First-principles data

With r2SCANh, we obtain for monoclinic NiSO$_{4}$·H$_{2}$O (C2/c) an atomic volume of 9.5 Å3/atom. Experiment gives NiSO4·H2O (C2/c) a volume of 9.50 Å³/atom (diffraction).